First-principles data

Crystal, Space group, Theory, Result, experiment
Cr2Cu5Ga3, P21/m, r2SCAN meta-GGA, ρ_calc 8.08 g/cm3; energy above the convex hull of competing phases 22 meV/atom; atomization energy per atom 3.58 eV/atom; DOS at the Fermi level 0.31 per eV per atom, -
CaLaMnC2(010) slab, Pnma, r2SCAN meta-GGA, specific surface energy 1.0 J/m2, -
Zr2GeO6, P-1, r2SCAN meta-GGA, net magnetization 0.0 μB/atom, -
InWO3, P-1, r2SCAN meta-GGA, heat of formation -1.9 eV/atom, -
Gd2Ni2O5, P21/c, r2SCAN+U, mean atomic volume 13 Å³ per atom, -
LiMn2Ga(210) slab, Fm-3m, r2SCAN meta-GGA, specific surface energy 1.4 J/m2, -
Ag2TaNbTe5, Fmmm, r2SCAN+rVV10, ρ_calc 7.84 g/cm3; energy above the convex hull of competing phases 281 meV/atom; atomization energy per atom 3.85 eV/atom; DOS at the Fermi level 0.54 per eV per atom, -
Fe5SiB2, I4/mcm, r2SCAN meta-GGA, theoretical band gap 0.0 eV, "band gap 0 eV (metallic, no gap)"